| formula | space group | case | theory | remark | result | experiment |
|---|---|---|---|---|---|---|
| Al1 P1 | #136 | - | PBEsol | - | lowest optical phonon at the zone centre (negative if imaginary) 40.84 cm⁻¹; mean electronic relative permittivity 8.078; long-wavelength refractive index (mean over directions) 2.842 | Al1 P1 (sphalerite, F-43m): electronic permittivity = 7.5 (derived from refractive index measurements); Al1 P1 (zincblende, F-43m): refractive index = 3 (at 500 nm) |
| As1 Ga1 | #194 | - | HSE06 | - | density of states within about 0.2 eV of the Fermi level 0.315 states/eV per atom; mean Fermi velocity 10.79 10⁵ m/s | - |
| TaPt2S3Se3 | P3m1 | -0.8% uniaxial strain along [1-100] | optB86b-vdW | - | density of states within about 0.2 eV of the Fermi level 0.253 states/eV per atom | - |
| Al1 Ga1 In2 Se6 | #1 | - | MGGAC | - | mean electron effective mass 0.25 m_e | - |
| S2 Sn1 | #166 | - | optB88-vdW | without LO-TO splitting | highest zone-center phonon frequency 319 cm-1 | S2 Sn1 (P-3m1): highest zone-centre phonon = 339 cm⁻¹ (single crystal, room-temperature far-infrared reflectivity) |
| Cu1 Mo1 Ti2 | #225 | - | PBEsol | - | bulk modulus 169 GPa | - |
| L12 Ni3Fe | - | biaxially strained by +1.2% in the (001) plane | optB88-vdW | - | net magnetic moment 1.16 μB/atom | unstrained Ni3Fe (Cu3Au type, Pm-3m): saturation moment per atom = 1.2 μB (0 K, ordered state) |
| Ga1 O4 V1 | #63 | - | r2SCAN | - | calculated band gap 3.56 eV | - |